First-principles data

| crystal | symmetry | experiment | theory | remark | result |
|---|---|---|---|---|---|
| SiTeS | Cc, No. 9 | - | r2SCAN+rVV10 | - | shear modulus 16 GPa; modulus of elasticity 40 GPa |
| BaB5O7N | P21 | - | an optimally tuned hybrid (PBE-based, with a spin-orbit correction) | - | calculated smallest vertical gap minus fundamental gap at the optimally tuned hybrid level 0.00 eV |
| Li4Tc2ON4 | Pmma, No. 51 | - | DFT-HSE06 | - | magnetic moment per atom 0.00 Bohr magnetons per atom |
| YCoTiI7 | P2/c, No. 13 | - | r2SCAN+U+rVV10 | - | density ρ 4.93 g cm⁻³; energy relative to competing phases 35 meV/atom |
| Gd2IrO5 | P2_1/c, No. 14 | - | r2SCAN+rVV10 | - | calculated band gap 0.00 eV |
| hexagonal tungsten bronze FeF3 | - | FeF3 (R-3c): formation enthalpy -1042 kJ/mol (298 K) | DFT-r2SCAN | - | formation enthalpy -2.60 eV per atom |
| CaLa2ZrSe6 | C2/c, No. 15 | - | r2SCAN+rVV10 | - | cell volume per atom 27.9 Å^3/atom |
| CoBi3 | P-3m1 | CoBi3 (Pnma): band gap 0 eV (a metal, no gap) | r2SCAN+rVV10 | - | calculated band gap 0.00 eV |
| BiNbO3 | P-1, No. 2 | - | r2SCAN+rVV10 | - | magnetic moment per atom 0.00 Bohr magnetons per atom |
| LaMgAsS4 | C2, No. 5 | - | r2SCAN+rVV10 | - | density ρ 4.02 g cm⁻³; E_coh per atom 4.49 eV per atom |
| Fe6WO12(0001) slab | R-3, No. 148 | - | DFT-r2SCAN | - | ionization energy 6.47 eV |
| TaVGe2 | Pm | - | DFT-r2SCAN | - | formation enthalpy -0.25 eV per atom |
| LiMnO2(101) slab | I-42d, No. 122 | - | DFT-r2SCAN | - | surface energy per unit area 0.47 J m⁻² |
| Sr5P3 | R-3m, No. 166 | - | DFT-r2SCAN | the magnetic order is undecided | max. atomic moment 0.05 Bohr magnetons; μ_0M 0.04 T; magnitude of the spin polarization at the Fermi level 5 % |
| TiPd2Zn(111) slab | Fm-3m, No. 225 | - | DFT-PBEsol | - | surface energy per unit area 1.91 J m⁻² |
| PtHg(001) slab | P4/n, No. 85 | - | DFT-r2SCAN | - | WF 4.29 eV |